Computed values

| Compound | Symmetry | System | Method | Remark | Result | measured |
|---|---|---|---|---|---|---|
| MoPt3Si5 | P3m1 | - | HSE06 | - | density of states within about 0.2 eV of the Fermi energy 0.350 states/eV per atom | - |
| H2Hg2O3 | P-3m1 | on the lattice of H2Cd2O3 | BEEF-vdW | - | density of states within about 0.2 eV of the Fermi energy 0.284 states/eV per atom; elastic stiffness coefficient c11 83.21 GPa; elastic stiffness coefficient c12 57.59 GPa; elastic stiffness coefficient c13 29.10 GPa; elastic stiffness coefficient c33 59.72 GPa; elastic stiffness coefficient c44 -1.14 GPa | - |
| zircon-type yttrium orthovanadate | - | biaxially strained by -2% in the (100) plane | PBEsol | - | average electron effective mass 1.07 m_0 | - |
| CaMg5Se6 | C2/m, monoclinic | - | PBEsol | - | bulk elastic modulus 62 GPa | - |
| Pb3Mg3SSe5 | P3m1, trigonal | - | PET-OMat-S (machine-learned potential) | - | bulk elastic modulus 53 GPa | - |
| In2B2Sb3As | P3m1, trigonal | - | SCAN | doubtful: it includes the strain energy of another functional's geometry | ΔH_f 0.3 eV/atom | - |
| C4H4N8O2 | P21/c | at 4.5 GPa | r²SCAN+D3(BJ) | - | atomic volume 8 Å³ per atom | C4H4N8O2 (P21/c) at ambient pressure: volume = 10.03 Å³/atom (153 K, diffraction) |
| Y2MoO6 | Aea2 | on the lattice of Bi2MoO6 | PBEsol | doubtful | hole effective mass (harmonic mean over directions) 2.774 m_0 | - |